DFT results

Q: What does MACE-MPA-0 (machine-learned potential) give for Ti2TaSiC4 [P3m1, trigonal] (-1.6% uniaxial strain along [0001])?
A: The cell volume per atom is 12.7 A^3/atom.

Task: estimate the DFT (PBEsol) result for Sn2SeS3 [R-3m] (remark: doubtful).
Answer: relative permittivity εr (electronic contribution, averaged over directions) 8.021 and directionally averaged long-wavelength refractive index 2.832

In experiments on unstrained Mg3N2 (Ia-3), the band gap is 2.8 eV.
Q: What does DFT (LDA) give for magnesium nitride [P6_3/mmc, hexagonal] (+1% biaxial strain in the (0001) plane)?
A: The calculated Eg is 1.42 eV.

Task: estimate the optB88-vdW result for NiAs-type aluminum arsenide [P6_3/mmc, hexagonal] (+2.4% biaxial strain in the (0001) plane, other dimensions held).
Answer: lowest optical-branch frequency at the BZ center (negative for an imaginary mode) 81.19 1/cm

Q: What does hybrid DFT (HSE06) give for LaAg2Al3 [P6/mmm] (on the lattice of LaPd2Al3)?
A: The DOS within ~0.2 eV of EF is 0.236 states/eV per atom.

Task: estimate the BLYP result for the magnesium chromium oxide MgCrO2 [P4/mmm, tetragonal] (remark: not the ground state).
Answer: magnetic moment 0.95 μ_B/atom

Q: What does optB86b-vdW give for HgGeS [P3m1]?
A: The single-crystal elastic constant C33 is 24.14 GPa, the single-crystal elastic constant C44 is 1.64 GPa and the ν_VRH is 0.371.

Q: What does PET-MAD-S 1.6+D3(BJ) (machine-learned potential) give for Ga2CuAgTe3S [Cm, monoclinic] (+3% biaxial strain in the (001) plane, other dimensions held)?
A: The E(ε) − E(0) is 16.23 meV atom⁻¹ and the mean in-plane stress σ∥ (positive = tensile) is 3.131 GPa.

Task: estimate the DFT (r2SCAN) result for the manganese silver gold sulfide MnAg2AuS4 [I-42m, tetragonal] (+1% biaxial strain in the (001) plane).
Answer: strain perpendicular to the (001) plane -1.900 %

Task: estimate the DFT (PBEsol) result for the Mo-Cu compound MoCu [P4/mmm, tetragonal].
Answer: calculated Eg 0.00 eV

Task: estimate the GW (G0W0@HSE06) result for Rh2Zr2AsP [P-4m2, tetragonal].
Answer: calculated Eg 1.93 eV

Task: estimate the DFT (r2SCAN) result for SnGe2STe2 [P3m1] (at 4 GPa).
Answer: lowest optical-branch frequency at the BZ center (negative for an imaginary mode) 63.87 1/cm, average lattice thermal conductivity at room temperature 2.301 W/mK, in-plane (⊥ c) lattice thermal conductivity at room temperature 2.551 W/mK, c-axis lattice thermal conductivity at room temperature 1.800 W/mK and isotopically pure lattice thermal conductivity κ_pure at room temperature, averaged over x, y and z 2.332 W/mK

Q: What does DFT (LDA) give for Sc2YLaGe2O10 [C2, monoclinic]?
A: The formation energy is -3.20 eV/atom.

Q: What does DFT (r2SCAN) give for Ta3WCo2 [Fmm2] (+1.5% biaxial strain in the (001) plane) (remark: without LO-TO splitting)?
A: The highest-frequency Γ mode without LO–TO splitting is 336 1/cm.

Task: estimate the DFT (r2SCAN) result for the indium aluminum arsenide In5AlAs6 [P-4m2, tetragonal].
Answer: ρ_calc 5.295 g/cc, nearest-neighbor distance averaged over all atoms 2.601 Å, a-axis length 4.267 Å, c 18.10 Å and mean distance d_avg of the 4 nearest atoms from the As site 2.614 Å

Q: What does MACE-MPA-0 (machine-learned potential) give for the Nb-Ta-W compound NbTaW [Imma, orthorhombic] (remark: without LO-TO splitting)?
A: The highest-frequency Γ mode without LO–TO splitting is 182 1/cm.

Task: estimate the mBEEF result for the Ca-La-Cu compound CaLa2Cu [P4/mmm, tetragonal].
Answer: DOS within ~0.2 eV of EF 0.879 states/eV per atom

Task: estimate the SOGGA11 result for the Sr-Au-Ga compound SrAu2Ga [R-3m, rhombohedral].
Answer: formation energy -0.54 eV/atom

Q: What does SevenNet-l3i5 (machine-learned potential) give for Lu6TeO12 [R-3, rhombohedral]?
A: The formation energy is -3.21 eV/atom.

Q: What does DFT (PBEsol) give for the gallium yttrium nitride Ga2Y3N5 [R3m, rhombohedral]?
A: The cell volume per atom is 15.3 A^3/atom.

Q: What does SOGGA11 give for Si2C [I-4m2]?
A: The DOS within ~0.2 eV of EF is 0.237 states/eV per atom.

Q: What does PET-MAD-S 1.6 (machine-learned potential) give for NiAs-type scandium monotelluride (-1% uniaxial strain along [1-100]) (remark: without LO-TO splitting)?
A: The highest-frequency Γ mode without LO–TO splitting is 221 1/cm.

Q: What does MACE-MPA-0+D3(BJ) (machine-learned potential) give for the indium aluminum telluride InAlTe3 [P2_1/m, monoclinic]?
A: The lowest optical-branch frequency at the BZ center (negative for an imaginary mode) is 27.23 1/cm.

Task: estimate the DFT (PBEsol) result for LiZnSO4F [C2/c].
Answer: electron band mass 0.53 m0